Crystal & Space group & Theory & Result & measured \\
\hline
Sc1 Te1 & P6$_3$/mmc & r2SCAN meta-GGA & λ 0.38; proportion of the total e-ph coupling strength λ carried by the three lowest-lying branches 23 %; superconducting transition temperature 0.14 K; anisotropic T$_c$ 0.26 K; McMillan T$_c$ 0.17 K; T$_c$^AD 0.17 K & - \\
La3As2Te & P-3m1 & PBEsol with spin–orbit coupling & λ 0.16; proportion of the total e-ph coupling strength λ carried by the three lowest-lying branches 11 %; superconducting transition temperature 0.00 K; anisotropic T$_c$ 0.00 K; Sommerfeld constant γ including the electron-phonon factor (1 + λ) 4.6 mJ/(K² mol of formula units); density of states at the Fermi level for both spins 0.28 per eV per atom & - \\
Al1 Ga4 Rh1 & I4/mcm & r2SCAN meta-GGA & λ 0.84; proportion of the total e-ph coupling strength λ carried by the three lowest-lying branches 20 %; superconducting transition temperature 6.2 K; anisotropic T$_c$ 6.3 K; McMillan T$_c$ 6.5 K; T$_c$^AD 6.8 K & - \\
Nb1 Te3 & Cmcm & PBEsol with spin–orbit coupling & λ 0.44; proportion of the total e-ph coupling strength λ carried by the three lowest-lying branches 20 %; superconducting transition temperature 0.41 K; anisotropic T$_c$ 0.45 K; McMillan T$_c$ 0.49 K; T$_c$^AD 0.50 K & - \\
Al2 Sc1 Zn1 & P4/mmm & r2SCAN meta-GGA & λ 0.20; proportion of the total e-ph coupling strength λ carried by the three lowest-lying branches 28 %; superconducting transition temperature 0.00 K; anisotropic T$_c$ 0.00 K; Sommerfeld constant γ including the electron-phonon factor (1 + λ) 3.2 mJ/(K² mol of formula units); density of states at the Fermi level for both spins 0.29 per eV per atom & - \\
delta′-Ti$_2$N & I4$_1$/amd & r2SCAN meta-GGA & λ 0.34; proportion of the total e-ph coupling strength λ carried by the three lowest-lying branches 41 %; superconducting transition temperature 0.00 K; anisotropic T$_c$ 0.13 K; Sommerfeld constant γ including the electron-phonon factor (1 + λ) 3.9 mJ/(K² mol of formula units); density of states at the Fermi level for both spins 0.41 per eV per atom & - \\
C11b Ti$_2$Pd & - & r2SCAN meta-GGA & λ 0.30; proportion of the total e-ph coupling strength λ carried by the three lowest-lying branches 56 %; superconducting transition temperature 0.00 K; anisotropic T$_c$ 0.00 K; Sommerfeld constant γ including the electron-phonon factor (1 + λ) 5.2 mJ/(K² mol of formula units); density of states at the Fermi level for both spins 0.57 per eV per atom & - \\
Nb4 Ni1 Si1 & P4/mcc & r2SCAN meta-GGA & λ 0.63; proportion of the total e-ph coupling strength λ carried by the three lowest-lying branches 17 %; superconducting transition temperature 3.9 K; anisotropic T$_c$ 4.3 K; McMillan T$_c$ 4.2 K; T$_c$^AD 4.3 K & electron–phonon coupling constant = 0.6 (by McMillan's formula, from heat capacity), superconducting temperature = 7.7 K \\
B2 WMo & Pm-3m & r2SCAN meta-GGA & λ 0.34; proportion of the total e-ph coupling strength λ carried by the three lowest-lying branches 41 %; superconducting transition temperature 0.00 K; anisotropic T$_c$ 0.17 K; Sommerfeld constant γ including the electron-phonon factor (1 + λ) 3.2 mJ/(K² mol of formula units); density of states at the Fermi level for both spins 0.51 per eV per atom & - \\
L12 LuGa$_3$ & - & r2SCAN meta-GGA & λ 0.62; proportion of the total e-ph coupling strength λ carried by the three lowest-lying branches 34 %; superconducting transition temperature 2.5 K; anisotropic T$_c$ 2.7 K; McMillan T$_c$ 2.8 K; T$_c$^AD 2.8 K & electron–phonon coupling constant = 0.55 (cubic AuCu3-type, single crystal, by McMillan's formula, specific heat with McMillan inversion), superconducting temperature = 2.3 K \\
Ga4 Ir4 Sr3 & I-43m & r2SCAN meta-GGA & λ 0.35; proportion of the total e-ph coupling strength λ carried by the three lowest-lying branches 18 %; superconducting transition temperature 0.00 K; anisotropic T$_c$ 0.00 K; Sommerfeld constant γ including the electron-phonon factor (1 + λ) 15 mJ/(K² mol of formula units); density of states at the Fermi level for both spins 0.43 per eV per atom & - \\
Mo1 W3 & Immm & PBEsol with spin–orbit coupling & λ 0.29; proportion of the total e-ph coupling strength λ carried by the three lowest-lying branches 24 %; superconducting transition temperature 0.00 K; anisotropic T$_c$ 0.00 K; Sommerfeld constant γ including the electron-phonon factor (1 + λ) 5.3 mJ/(K² mol of formula units); density of states at the Fermi level for both spins 0.44 per eV per atom & - \\
Ga1 Li1 & Fd-3m & r2SCAN meta-GGA & λ 0.22; proportion of the total e-ph coupling strength λ carried by the three lowest-lying branches 42 %; superconducting transition temperature 0.00 K; anisotropic T$_c$ 0.00 K; Sommerfeld constant γ including the electron-phonon factor (1 + λ) 0.66 mJ/(K² mol of formula units); density of states at the Fermi level for both spins 0.11 per eV per atom & - \\
Y3Au2 & P4/mbm & PBEsol with spin–orbit coupling & λ 0.44; proportion of the total e-ph coupling strength λ carried by the three lowest-lying branches 30 %; superconducting transition temperature 0.26 K; anisotropic T$_c$ 0.24 K; McMillan T$_c$ 0.33 K; T$_c$^AD 0.33 K & - \\
C1 Si1 Ti3 & Cmcm & r2SCAN meta-GGA & λ 0.39; proportion of the total e-ph coupling strength λ carried by the three lowest-lying branches 20 %; superconducting transition temperature 0.47 K; anisotropic T$_c$ 0.56 K; McMillan T$_c$ 0.54 K; T$_c$^AD 0.55 K & - \\
Si1 Te2 Y3 & Immm & PBEsol with spin–orbit coupling & λ 0.24; proportion of the total e-ph coupling strength λ carried by the three lowest-lying branches 20 %; superconducting transition temperature 0.00 K; anisotropic T$_c$ 0.00 K; Sommerfeld constant γ including the electron-phonon factor (1 + λ) 5.9 mJ/(K² mol of formula units); density of states at the Fermi level for both spins 0.34 per eV per atom & - \\
N1 Sn3 Zr5 & P6$_3$/mcm & r2SCAN meta-GGA & λ 0.44; proportion of the total e-ph coupling strength λ carried by the three lowest-lying branches 14 %; superconducting transition temperature 0.54 K; anisotropic T$_c$ 0.54 K; McMillan T$_c$ 0.62 K; T$_c$^AD 0.63 K & - \\
YCuSi & P63/mmc & r2SCAN meta-GGA & λ 0.32; proportion of the total e-ph coupling strength λ carried by the three lowest-lying branches 26 %; superconducting transition temperature 0.00 K; anisotropic T$_c$ 0.00 K; Sommerfeld constant γ including the electron-phonon factor (1 + λ) 4.3 mJ/(K² mol of formula units); density of states at the Fermi level for both spins 0.46 per eV per atom & - \\
Pd5InS & P4/mmm & r2SCAN meta-GGA & λ 0.35; proportion of the total e-ph coupling strength λ carried by the three lowest-lying branches 25 %; superconducting transition temperature 0.00 K; anisotropic T$_c$ 0.14 K; Sommerfeld constant γ including the electron-phonon factor (1 + λ) 11 mJ/(K² mol of formula units); density of states at the Fermi level for both spins 0.47 per eV per atom & - \\
Ga3 Si1 Y2 & Pmm2 & r2SCAN meta-GGA & λ 0.52; proportion of the total e-ph coupling strength λ carried by the three lowest-lying branches 51 %; superconducting transition temperature 0.91 K; anisotropic T$_c$ 0.97 K; McMillan T$_c$ 1.1 K; T$_c$^AD 1.1 K & - \\
La5 P4 S1 & Immm & r2SCAN meta-GGA & λ 0.17; proportion of the total e-ph coupling strength λ carried by the three lowest-lying branches 5 %; superconducting transition temperature 0.00 K; anisotropic T$_c$ 0.00 K; Sommerfeld constant γ including the electron-phonon factor (1 + λ) 5.9 mJ/(K² mol of formula units); density of states at the Fermi level for both spins 0.22 per eV per atom & - \\
Ta1 W1 & Fd-3m & r2SCAN meta-GGA & λ 0.40; proportion of the total e-ph coupling strength λ carried by the three lowest-lying branches 40 %; superconducting transition temperature 0.27 K; anisotropic T$_c$ 0.32 K; McMillan T$_c$ 0.33 K; T$_c$^AD 0.33 K & - \\
Ir2 Rh1 Sc4 & R-3m & PBEsol with spin–orbit coupling & λ 0.24; proportion of the total e-ph coupling strength λ carried by the three lowest-lying branches 28 %; superconducting transition temperature 0.00 K; anisotropic T$_c$ 0.00 K; Sommerfeld constant γ including the electron-phonon factor (1 + λ) 11 mJ/(K² mol of formula units); density of states at the Fermi level for both spins 0.55 per eV per atom & - \\
B2 Nb1 & I4$_1$/amd & r2SCAN meta-GGA & λ 0.69; proportion of the total e-ph coupling strength λ carried by the three lowest-lying branches 36 %; superconducting transition temperature 9.3 K; anisotropic T$_c$ 9.8 K; McMillan T$_c$ 10 K; T$_c$^AD 11 K & B2 Nb1 (AlB2 type, P6/mmm): superconducting temperature = 0.6 K; B2 Nb1 (P6/mmm): electron–phonon coupling constant = 0.36 (polycrystal, by McMillan's formula, McMillan formula from calorimetric Tc and Debye temperature) \\